| compound | space group | theory | cell volume per atom [Å3/atom] | experimental value |
|---|---|---|---|---|
| Fe2In2Th4GePO10 | P4mm | r2SCANh | 16 | - |
| NiAs2O6 | P42/mnm, no. 136 | r2SCAN+U | 9 | - |
| Ca3Fe4Sn13 | Pm-3n, no. 223 | r2SCAN | 23 | - |
| AgScMoO5 | Cccm, no. 66 | r2SCAN | 17 | - |
| CoFe2In3AlO10 | R3m, no. 160 | r2SCAN+U | 12 | - |
| ordered Mg0.5Cd0.5Te | P-421m, no. 113 | r2SCAN+rVV10 | 28 | - |
| SnCF8 | Cm, no. 8 | r2SCAN+rVV10 | 13 | - |
| orthorhombic GeSe | - | optB86b-vdW | 24 | volume 22.91 Å³/atom (diffraction) |